Simulation summary

[PBE] Pb2TiSnO6 (Pmm2), +0.75% biaxial strain in the (100) plane: a = 4.011 angstrom, unit cell dimension b = 8.063 angstrom, lattice constant c = 4.309 angstrom, density = 8.066 g/cc, ⟨dNN⟩ = 2.067 angstrom, minimum distance from Sn to its nearest neighbors = 2.030 angstrom
[LDA] manganous oxide (I-4m2), +1.5% (001) biaxial strain: ε⊥ (normal to the (001) plane) = -2.370 %
[MACE-MPA-0+D3(BJ) (machine-learned potential)] GaYO3 (C2/m): bulk elastic modulus = 129 GPa
[PBEsol] In4AuAg3N4I4 (C2), under uniaxial strain of -1.2% in the [010] direction: mean atomic volume = 23.8 Å3/atom
[HSE06] γ-trigermanium tetranitride (Fd-3m), uniaxial ε_[110] = +2%, ε⊥ = 0: calculated electronic band gap = 2.76 eV
[vdW-DF-cx] zinc-blende mercury(II) selenide (F-43m), +4.5% (001) biaxial strain: calculated electronic band gap = 0.00 eV [observed: unstrained HgSe (F-43m): band gap = 0.0 eV (zero-gap material)]
[PET-OMat-S (machine-learned potential)] WZrCB (R3m), applied [0001]–[1-100] shear of +2.25%: total energy per atom referenced to zero strain = 4.086 meV per atom, shearing stress (τ) = 4.873 GPa
[PBE] Ga4PAsSb2 (Pm), +2.4% uniaxial strain along [100]: mean atomic volume = 26.2 Å3/atom
[EAM (force field)] NiCoFe2 (P3m1): bulk elastic modulus = 138 GPa
[MACE-MPA-0 (machine-learned potential)] Ti2CO (R-3m), -1% (11-20) biaxial strain: total energy per atom referenced to zero strain = 2.792 meV per atom, mean in-plane stress σ∥ (positive = tensile) = -4.509 GPa
[PBE] ordered Hf0.5Zr0.5O2 (Pmmn), under uniaxial strain of +1% in the [010] direction: a = 3.644 angstrom, unit cell dimension b = 3.586 angstrom, lattice constant c = 10.49 angstrom, density = 8.086 g/cc, ⟨dNN⟩ = 2.076 angstrom, minimum distance from Zr to its nearest neighbors = 2.071 angstrom
[PBEsol] ordered Sc0.5Ga0.5N (R-3m): formation energy per atom = -1.08 eV/atom
[PBE] cubic strontium titanium trioxide, under uniaxial strain of +1% in the [110] direction: calculated electronic band gap = 1.79 eV [observed: unstrained SrTiO3 (Pm-3m): band gap = 3.2 eV (298 K)]
[PBE] dicopper sulfate, 2D sheet: calculated electronic band gap = 2.11 eV
[rSCAN] MoTaS4 (P-6m2): DOS near EF (about ±0.2 eV) = 0.375 states/eV per atom
[r²SCAN+rVV10] ordered In0.75Ga0.25Se0.5S0.5 (P3m1), -1% (0001) biaxial strain: calculated lowest direct bandgap = 1.245 eV
[SCAN] 2H-aluminum monophosphide: mean atomic volume = 20.4 Å3/atom
[r2SCAN] PdTiSi2 (Pmc21): DOS near EF (about ±0.4 eV) = 0.494 states/eV per atom
[LDA] skutterudite Ru4EuP12: density = 6.085 g/cc, ⟨dNN⟩ = 2.330 angstrom, a = 7.971 angstrom, mean Eu-site bond distance (CN = 20) = 3.226 angstrom [observed: a = 8.041 Å (X-ray diffraction)]
[LDA] Zr2SSe3 (P-3m1), P-3m1 order with 25% unlike pairs (remark: doubtful: it includes the strain energy of another functional's geometry): E − E(P3m1 ordering) = 0.020 meV per atom
[r2SCAN] β-trisilicon tetranitride, under an applied pressure of 9 GPa: mean atomic volume = 10.1 Å3/atom [observed: Si3N4 (P63/m) at ambient pressure: volume = 10.39 Å³/atom (150 K, diffraction)]
[GW (G0W0 from PBE)] Sr2BN2I (R-3m): calculated lowest direct bandgap = 4.343 eV
[PBE+U] AlZn5Eu2 (Cmcm): formation energy per atom = -0.23 eV/atom
[PBE+D3(BJ)] BiAsSe2Te (R3m), lattice fixed to that of BiSbSe2Te (remark: without LO-TO splitting): highest phonon wavenumber at q = 0 (without LO–TO splitting) = 183 cm^-1